{"formula": "TaTi3Si2Ge2", "sg": "Pmmm", "xc": "PBE", "formation enthalpy [eV per atom]": -0.4}
{"formula": "Ba2FeTaO6", "sg": "P4/mmm", "case": "-3% equibiaxial strain in (001)", "xc": "PET-OMat-S (machine-learned potential)", "remark": "not the ground state", "mean atomic volume [Å^3/atom]": 13}
{"formula": "Fe5Co4Pt", "sg": "P4/mmm", "xc": "EAM (force field)", "remark": "doubtful: it relaxed to a cell whose proportions differ from the given one's by over 8%; without LO-TO splitting", "highest optical phonon frequency at Γ [cm⁻¹]": 289}
{"formula": "demicheleite-(Br) (BiSBr)", "case": "+2.25% [010] uniaxial strain", "xc": "PET-OMat-S+D3(BJ) (machine-learned potential)", "ΔE vs. the undeformed cell [meV atom⁻¹]": 1.890, "uniaxial stress (+ tensile, − compressive) [GPa]": 0.975}
{"formula": "Al", "xc": "PBEsol", "mean atomic volume [Å^3/atom]": 16, "expt.": "volume = 16.41 Å³/atom (diffraction)"}
{"formula": "AuAg7", "sg": "Pmm2", "xc": "WC", "calculated Eg [eV]": 0.0}
{"formula": "Ga5AsSb4", "sg": "Imm2", "case": "+0.75% [100] uniaxial strain", "xc": "PBE", "cell parameter a [Å]": 4.378, "cell length b [Å]": 21.65, "c [Å]": 6.077, "theoretical density [g/cm3]": 5.250, "average nearest-neighbor distance [Å]": 2.620, "shortest bond length from Sb to its first coordination sphere [Å]": 2.677}
{"formula": "AlB5N6", "sg": "P-62m", "xc": "PBE+D3(BJ)", "mean atomic volume [Å^3/atom]": 10}
{"formula": "TiMoN2", "sg": "P4/mmm", "xc": "r2SCAN", "mean atomic volume [Å^3/atom]": 10}
{"formula": "TiVO4", "sg": "P-421m", "case": "under uniaxial strain of +2% in the [110] direction, other dimensions fixed", "xc": "PBEsol", "DOS near EF (about ±0.4 eV) [states/eV per atom]": 0.387, "spin polarization near EF [%]": 81.66, "largest atomic spin magnetic moment [Bohr magnetons]": 0.808, "ΔE vs. the undeformed cell [meV atom⁻¹]": 4.854, "uniaxial stress (+ tensile, − compressive) [GPa]": 7.340}
{"formula": "ScZrGa2", "sg": "Pmmm", "xc": "MACE-MPA-0 (machine-learned potential)", "mean atomic volume [Å^3/atom]": 19}
{"formula": "Sn2ZnS2Se", "sg": "Cm", "xc": "LDA", "calculated minimum direct band gap [eV]": 0.817}
{"formula": "Pd4Se", "sg": "P-421c", "xc": "PBE", "DOS near EF (about ±0.2 eV) [states/eV per atom]": 0.492}
{"formula": "Li2Cr3BiO8", "sg": "R-3m", "xc": "PBE+U", "mean atomic volume [Å^3/atom]": 12}
{"formula": "GaAl2N3", "sg": "P3m1", "case": "+0.75% equibiaxial strain in (10-10)", "xc": "GLLB-SC", "calculated minimum direct band gap [eV]": 4.632, "expt.": "GaAl2N3 (alloy, P63mc): band gap = 4.87 eV (film, optical transmittance and reflectance)"}
{"formula": "YLu2Fe3O9", "sg": "Cmc21", "xc": "PBE+U", "mean atomic volume [Å^3/atom]": 12}
{"formula": "ZnTiIr2", "sg": "Fm-3m", "case": "-0.8% equibiaxial strain in (111)", "xc": "PW91", "remark": "doubtful", "DOS near EF (about ±0.2 eV) [states/eV per atom]": 0.104}
{"formula": "Fe2CoPtNi8", "sg": "Amm2", "case": "-3.6% uniaxial strain along [001]", "xc": "PBEsol", "DOS near EF (about ±0.4 eV) [states/eV per atom]": 1.070, "spin polarization near EF [%]": -48.97, "largest atomic spin magnetic moment [Bohr magnetons]": 2.754, "ΔE vs. the undeformed cell [meV atom⁻¹]": 14.30, "uniaxial stress (+ tensile, − compressive) [GPa]": -12.18}
{"formula": "LiBiSn2O6", "sg": "P4/mmm", "xc": "WC", "remark": "doubtful: it includes the strain energy of another functional's geometry", "formation enthalpy [eV per atom]": -1.4}
{"formula": "InGaAs2", "sg": "P3m1", "xc": "PBE", "mean atomic volume [Å^3/atom]": 27}
{"formula": "TaMoCo6", "sg": "P4/mmm", "xc": "PBEsol", "theoretical density [g/cm3]": 11.57, "average nearest-neighbor distance [Å]": 2.494, "cell parameter a [Å]": 3.562, "c [Å]": 7.128, "mean bond length between the Mo site and its 12 nearest neighbours [Å]": 2.497}
{"formula": "Ag5CuSn2", "sg": "Pmm2", "xc": "PBE", "remark": "without LO-TO splitting", "highest optical phonon frequency at Γ [cm⁻¹]": 152}
{"formula": "BiO2", "sg": "P42/mnm", "case": "initial structure: Imma", "xc": "PBEsol", "DOS near EF (about ±0.4 eV) [states/eV per atom]": 0.362, "energy difference ΔE with respect to the fluorite structure [meV atom⁻¹]": -51.75}
{"formula": "Sr3Rh2O7", "sg": "I4/mmm", "xc": "PBEsol", "mean atomic volume [Å^3/atom]": 13}
{"formula": "AgFeGa4Se8", "sg": "C2", "case": "+6.75% shear deformation between [010] and [100]", "xc": "PBE", "total magnetic moment per atom [μ_B/atom]": 0.3}
{"formula": "IrAsI", "case": "2D sheet, isotropic in-plane strain of -3%", "xc": "LDA", "calculated Eg [eV]": 0.0}
{"formula": "MnS", "sg": "Cmc21", "case": "+0.75% uniaxial strain along [100]", "xc": "LDA", "calculated Eg [eV]": 0.8}
{"formula": "Sb4S3Se3", "sg": "Pm", "case": "+0.5% [010] uniaxial strain", "xc": "r2SCAN", "calculated Eg [eV]": 1.1, "expt.": "Sb4S3Se3 (alloy, Pnma): band gap = 1.33 eV (nanostructure, optical absorption)"}
{"formula": "W3MoS8", "sg": "Imm2", "xc": "PBE", "calculated minimum direct band gap [eV]": 1.556, "expt.": "Mo0.25W0.75S2 (alloy, P63/mmc): band gap = 2.27 eV (1 layer, 300 K, scanning tunnelling spectroscopy)"}
{"formula": "YLuO3", "sg": "P3m1", "xc": "PBEsol", "theoretical density [g/cm3]": 8.148, "average nearest-neighbor distance [Å]": 2.223, "cell parameter a [Å]": 3.583, "c [Å]": 5.717, "mean bond length between the Y site and its 7 nearest neighbours [Å]": 2.338}
{"formula": "Sn2CO2", "case": "2D sheet, isotropic in-plane strain of +6%", "xc": "WC", "lowest Γ-point phonon frequency excluding acoustic modes (imaginary reported as negative) [cm⁻¹]": 114.8}
{"formula": "InGaPSb", "sg": "R3m", "xc": "PBEsol", "formation enthalpy [eV per atom]": -0.2}